| Formula | Space group | Case | Theory | Remark | Result | experimental value |
|---|---|---|---|---|---|---|
| Ca₃SiO | Imma | - | r2SCAN | - | lattice constant a 6.636 Å; b-axis lattice constant 9.387 Å; lattice constant c 6.660 Å | a = 6.668, b = 9.43, c = 6.668 Å (single crystal, 295 K, single-crystal XRD, on the paper's own axes) |
| InGaBP3 | Imm2 | neutral In interstitial, 30-atom cell, from the pure elements | PBEsol | doubtful: the cell, or its vacuum, may be too small for this result | E_form 1.5 eV | - |
| YMn₂B₂ | I4/mmm | (100) slab, film thickness 6.9 Å | HSE06 | - | magnetic moment 1.1 μ_B/atom | - |
| Ag₂Al₂S₃Te | C2 | sulfur-site selenium (Se_S) (site 2 of 2), Se doping level: 8.33% | DD-r2SCANH | - | calculated largest gap near EF 3.049 eV; calculated HOMO-LUMO gap 3.049 eV | - |